At the optPBE-vdW level, vanadium(IV) telluride (VTe2) (space group R3m, rhombohedral) (under an applied pressure of 0.5 GPa) shows a V/N of 26.3 Å3/atom. Measurements on VTe2 (C2/m) at ambient pressure find a volume of 24.47 Å³/atom (diffraction).
According to r²SCAN, Au2In2Sb (space group P-3m1) (+2% biaxial strain in the (0001) plane) has a DOS within ~0.2 eV of EF of 0.394 states/eV per atom.
At the r²SCAN level, PtCu (space group C2) (-3.6% biaxial strain in the (100) plane) (remark: doubtful: the average over energy may be far from the value at the Fermi level itself, and can even change the other way) shows a DOS within ~0.2 eV of EF of 0.594 states/eV per atom.
According to EAM (force field), Cu4Ni3Co (space group R3m, rhombohedral) (remark: without LO-TO splitting) has a maximum zone-center phonon frequency (no LO-TO splitting) of 304 cm^-1.